formula; space group; system; method; remark; result; lab value
orthorhombic KMn₂H₇; Cmmm, no. 65; -; PBEsol; -; lowest optical phonon at the zone centre (negative if imaginary) 121.9 cm⁻¹; -
cubic perovskite PbTiO₃; -; -; evGW0@r2SCAN; -; calculated band gap 3.3 eV; -
MoCo2Al3; P4/mmm; -; SevenNet-0 (machine-learned potential); doubtful: it relaxed to a cell whose proportions differ from the given one's by over 8%; bulk modulus 194 GPa; -
wurtzite MgTe; P63mc; +5.4% shear strain between [1-100] and [11-20]; WC; -; calculated band gap 2.2 eV; unstrained MgTe (β, wurtzite, P63mc): band gap = 3.49 eV (direct)
monoclinic NiWO₄; P2/c, no. 13; under uniaxial strain of +4.5% in the [010] direction; PBEsol; -; volume 11 Å³/atom; unstrained NiWO4 (P2/c): volume = 10.65 Å³/atom (diffraction)
Ta4Os2NiPdSn4; I-4; -1.5% biaxial strain in the (001) plane; PBEsol; -; calculated band gap 0.5 eV; -
triclinic C₁₆H₂₂Br₆F₂Sb₂Sn; P1̄, no. 2; -; rVV10; -; "shear modulus (Hill average) 4.30 GPa; Young's modulus (Hill average) 11.40 GPa; Poisson's ratio (Hill average) 0.327"; -
cubic WNi₇; Fm3̄m, no. 225; under uniaxial strain of +0.8% in the [111] direction; HSE06; doubtful; net magnetic moment 0.1 μB/atom; -
Mg8Al; I4/mmm; -; mBEEF; -; volume 22 Å³/atom; -
orthorhombic TaCu₆Al₅; Cmmm, no. 65; under biaxial strain of +1.6% in the (001) plane; HSE06; -; volume 14 Å³/atom; -
AgCu4In3; P3m1; -; PBEsol; doubtful; density of states within about 0.2 eV of the Fermi level 0.329 states/eV per atom; -
trirutile Ta₂VO₆; -; under biaxial strain of +1% in the (001) plane; MACE-MPA-0 (machine-learned potential); not the ground state; "energy relative to the unstrained cell 2.297 meV/atom; mean in-plane stress, positive in tension 3.025 GPa"; -